Task: estimate the GW (G0W0@PBEsol) result for rocksalt MgTe (uniaxially strained by +2% along [111], zero transverse strain).
Answer: calculated smallest direct gap 3.041 eV
Experiment gives unstrained MgTe (F-43m) a band gap of 3.6 eV.